First-principles data

Measurements on unstrained HgO (Pnma) find a volume of 16.07 Å³/atom (diffraction). At the MACE-MPA-0+D3(BJ) (machine-learned potential) level, montroydite (HgO) (Pnma) (-2.4% uniaxial strain along [010]) shows an atomic volume of 16.6 Å3/atom.
According to PBEsol, Fe₂Pd₆Au (No. 69) (treated as non-magnetic) has an atomic volume of 13.9 Å3/atom.
At the MACE-MPA-0 (machine-learned potential) level, Mn₂CoGe (No. 123) shows an atomic volume of 12.2 Å3/atom.
According to r2SCAN+D3(BJ), C₆H₁₆B₂Cl₄N₂ (No. 2) (+1.5% (001) biaxial strain) has an atomic volume of 10.0 Å3/atom.
At the HSEsol+SOC level, CaAg6Ge2 (P4/mmm) shows an atomic volume of 18.6 Å3/atom.
According to PBEsol, SnTiSe₄ (No. 112) (at p = 1.5 GPa) has an atomic volume of 26.4 Å3/atom.
Experiment gives SrMoO4 (I41/a) a volume of 14.55 Å³/atom (diffraction). According to r2SCAN, scheelite-type SrMoO4 (I41/a) has an atomic volume of 14.7 Å3/atom.
According to Stillinger-Weber (force field), Hg₄Zn₄SeSTe₆ (No. 1) has an atomic volume of 29.1 Å3/atom.
According to PET-OMat-S (machine-learned potential), Mg₂ScPd₉ (No. 166) (at p = 12 GPa) has an atomic volume of 16.0 Å3/atom.
At the r2SCAN+D3(BJ) level, Mo₂Re₂S₇Se (No. 156) shows an atomic volume of 18.2 Å3/atom.
According to LAK, MgHg5SeTe5 (P3m1) has an atomic volume of 36.1 Å3/atom.
According to MACE-MPA-0 (machine-learned potential), WSi4C5 (R3m) has an atomic volume of 10.9 Å3/atom.
At the BEEF-vdW level, Co₄Ni (No. 71) (+1.6% (100) biaxial strain) shows an atomic volume of 11.2 Å3/atom.
At the HISS level, Na₂Li₂CaBi₂ (No. 166) shows an atomic volume of 26.6 Å3/atom.
According to HSEsol, Sc4PtNi2Sn (R-3m) has an atomic volume of 17.5 Å3/atom.
According to PBEsol, CaCu₃PdZn₂ (No. 42) has an atomic volume of 14.8 Å3/atom.
According to rev-vdW-DF2, HgBrI (Cmc21) (at 2 GPa) has an atomic volume of 31.6 Å3/atom.
According to PBEsol, MoFe₂Pt₃ (No. 123) has an atomic volume of 13.9 Å3/atom.
According to PBEsol, Pd4Cd3Al (I4/mmm) has an atomic volume of 15.9 Å3/atom.
According to optB88-vdW, ZnGeO3 (Cmcm) has an atomic volume of 9.8 Å3/atom.
At the PBEsol level, CuInW₂S₈ (No. 15) shows an atomic volume of 21.5 Å3/atom.
According to PET-OMat-S (machine-learned potential), ScSnN (No. 187) (at p = 10 GPa) has an atomic volume of 16.1 Å3/atom.
At the LDA level, Ga4TeSe3 (P63mc) (+1% uniaxial strain along [1-100]) shows an atomic volume of 25.3 Å3/atom.
At the PET-OMAD-S (machine-learned potential) level, Mg₂SnHg₂S₅ (No. 160) (at p = 4 GPa) shows an atomic volume of 18.8 Å3/atom.
At the HSE06 level, BaCdH4F8 (F222) shows an atomic volume of 12.6 Å3/atom.
According to SevenNet-0 (machine-learned potential), Li₃AuTe₂ (No. 214) has an atomic volume of 23.9 Å3/atom.
At the optPBE-vdW level, FeCuO₃ (No. 148) shows an atomic volume of 9.7 Å3/atom.
According to PET-OMat-S (machine-learned potential), MgSn₂HgSe₄ (No. 74) (Imma-type order, 62% pairs of dissimilar atoms) has an atomic volume of 25.5 Å3/atom.
According to HSE06, Pb₃Cd₂Se₅ (No. 166) (+1% [11-20] uniaxial strain) has an atomic volume of 26.7 Å3/atom.
According to r2SCAN, Sr₄SSe₃ (No. 65) has an atomic volume of 30.1 Å3/atom.
According to PET-OMAD-S (machine-learned potential), TiSiC₂ (No. 186) has an atomic volume of 11.6 Å3/atom.
At the SevenNet-0 (machine-learned potential) level, InB₃P₃As (No. 8) (at p = 4 GPa) shows an atomic volume of 14.3 Å3/atom.